| Crystal | Space group | System | Theory | Remark | Calculated band gap [eV] | measured |
|---|---|---|---|---|---|---|
| NdAlO3 | R-3c, rhombohedral | - | r2SCAN0 | 4f levels left out | 6.85 | - |
| Rh2S3 | Pbcn, orthorhombic | on the r2SCAN structure | PBE0 | - | 1.81 | band gap = 0.8 eV (300 K, thermal activation) |
| cubic EuTiO3 | - | on the r2SCAN structure | r2SCAN+U, with Eu²⁺ and U = 5 eV | - | 0.55 | - |
| CsB3O5 | P212121, orthorhombic | on the r2SCAN structure | DD-RSH-CAM with spin-orbit coupling | - | 10.03 | optical gap = 7.42 eV (absorption edge) |
| Heusler Ru2HfSn | Fm-3m | - | r2SCANh | - | 0.34 | - |
| 1T-PtS2 | P-3m1, trigonal | - | r2SCAN0 | - | 2.84 | band gap = 0.95 eV |
| VCl3 | R-3 | - | r2SCANh | - | 2.21 | VCl3 (R-3): band gap = 2.08 eV (film, 1 layer, 4.3 K, scanning tunnelling spectroscopy) |
| sinoite (Si2ON2) | - | - | PBE0 | - | 7.33 | - |
| GdCd4O(BO3)3 | Cm, monoclinic | on the r2SCAN structure | B3LYP | - | 4.05 | - |
| Mn2Al3Si3O11(OH)3 | P21/m | - | r2SCAN+U | - | 4.18 | - |
| La2MgTiO6 | P21/c | - | AM05 | - | 3.26 | - |
| BaSm2ZnO5 | Pnma, orthorhombic | - | r2SCANh | 4f levels left out | 4.37 | - |
| Cs2AgSbCl6 double perovskite | Fm-3m, cubic | on the r2SCAN+rVV10 structure | DD-RSH-CAM with spin-orbit coupling | - | 3.16 | - |
| NiWO4 | P2/c | - | HSE06 | - | 4.07 | band gap = 2.97 eV (wolframite) |
| CaMg2Bi2 | P-3m1, trigonal | - | HSEsol | - | 1.11 | - |
| wurtzite MgTe | - | - | B3LYP | - | 3.58 | band gap = 3.49 eV (β, wurtzite, direct) |